Simulation summary

1. Fe3Pt4Ni5 in Pmmm, orthorhombic: EAM (force field) shear modulus (VRH average) 54.03 GPa, E_Hill 148.2 GPa, Poisson's ratio from the Hill-averaged bulk and shear moduli 0.372, polycrystalline longitudinal sound velocity 4.300 km s⁻¹, speed of sound (shear waves, polycrystal) 1.942 km s⁻¹, elastic Debye temperature θ_D 284.8 K
2. Ag3In in Cm, monoclinic: LAK electronic DOS in a window of about ±0.4 eV centered on the Fermi energy 0.264 states/eV per atom
3. B2 FeCo in Pm-3m, cubic: DFT-PBEsol incompressibility 215 GPa [experiment: bulk modulus = 188 GPa (300 K)]
4. NiAs-type titanium monosulfide: DFT-PBEsol electronic DOS in a window of about ±0.2 eV centered on the Fermi energy 0.555 states/eV per atom
5. PbZnSSe in P3m1: DFT-PBEsol min. optical phonon freq. at Γ (imag. as negative) 23.56 cm-1, mean high-frequency relative permittivity 8.206, orientationally averaged refractive index in the long-wavelength limit 2.865
6. Pb2SnTiO6 in Amm2, orthorhombic, -1% biaxial strain parallel to (001): DFT-PBEsol strain energy per atom 1.604 meV atom⁻¹, mean in-plane stress (negative in compression) -1.856 GPa
7. fluorite-type PtGa2, +1.6% biaxial strain parallel to (001): vdW-DF-cx (remark: without LO-TO splitting) maximum zone-center phonon frequency (no LO-TO splitting) 175 cm-1
8. InLiO in P4/mmm, tetragonal: DFT-PBEsol enthalpy of formation -1.18 eV/atom
9. ScGe2SbTe5 in P3m1, trigonal: rev-vdW-DF2 density ρ 6.011 g cm⁻³, average distance from each atom to its closest neighbor 2.932 Å, unit cell dimension a 4.215 Å, c-axis lattice parameter 17.06 Å, mean distance between the scandium site and the 6 closest atoms 2.951 Å
10. Mg4SSe2Te in P3m1, trigonal: DFT-PBE elastic Debye temperature θ_D 243.6 K
11. tungsten trioxide in Pm-3m, cubic: DFT-PBEsol unit cell dimension a 3.808 Å, density ρ 6.973 g cm⁻³, average distance from each atom to its closest neighbor 1.904 Å, shortest center-to-vertex distance in the W coordination polyhedron 1.904 Å, longest W–neighbour distance in the first coordination sphere 1.904 Å [experiment: a = 3.772 Å (powder); WO3 (monoclinic, P21/c): density = 7.2 g/cm³]
12. TiVSiGe in Pm, monoclinic, -1.6% biaxial strain parallel to (010): PET-MAD-S 1.6 (machine-learned potential) V/N 14.1 Å³ per atom